DFT results

Within DFT (PBE), ordered Na1.5Li0.5CO3 (space group Cm) is found to have an electron effective mass m* of 0.66 m₀. An atomically thin sheet of delta-gallium selenide (4 layers thick) was studied in r2SCAN+D3(BJ), where its nearest-neighbor distance averaged over all atoms equals 2.445 angstrom, its thickness between the outermost atoms equals 28.87 angstrom and its mean layer spacing equals 8.041 angstrom. The (010) surface of In2AlP2Sb (space group Imm2) (8.6 Å film) was studied in DFT-LDA, where its electron affinity equals 4.24 eV. The (110) surface of MgCdTe2 (space group I-42d) (6.9 Å film) was studied in DFT-LDA, where its ionization energy equals 5.69 eV. Within r2SCAN meta-GGA, Ge substituting for Al in Sc3AlN4 (space group R-3m) (1 in 4) is found to have a calculated largest gap near E_F of 0.657 eV and a calculated gap between the highest occupied and lowest unoccupied levels of 0.000 eV. Within HSE06 hybrid DFT, anatase-type tin dioxide (001) (10.4 Å slab) (remark: doubtful: the step to a band edge, which was taken from another method's bands, may not hold here) is found to have a calculated energy gap of 1.09 eV. As measured, bulk SnO2 (P42/mnm) has a band gap of 3.59 eV. Within r2SCAN+D4, a neutral Bi-on-Sb antisite in a sheet of Bi4Sb2Te9 (30-atom cell) is found to have an ionization energy of 5.39 eV. Within DFT (PBEsol), the (10-10) surface of greenockite (cadmium sulfide) (14.3 Å slab) is found to have an electron affinity of 4.60 eV. When CdS (wurtzite, P63mc) is measured, the electron affinity is 4.73 eV. Within DFT-LDA, Ca2AsP5 (space group Cm) is found to have an electronic DOS in a window of about ±0.4 eV centered on the Fermi energy of 0.077 states/eV per atom. An Al-for-Zn substitution in ordered Mg0.5Zn0.5SnO3 (space group R3) (1 in every 4 substituted) was studied in PBEsol+D3(BJ), where its substitutional energy equals -2.43 eV. Within DFT-LDA, the (001) surface of osbornite (titanium nitride) (4.2 Å slab) is found to have an electron work function of 3.05 eV. When TiN (Fm-3m) is measured, the work function is 3.74 eV. Within r2SCAN meta-GGA, VNbTa2N4 (space group P3m1) (remark: doubtful: it includes the strain energy of another functional's geometry) is found to have an E_form of -1.22 eV/atom.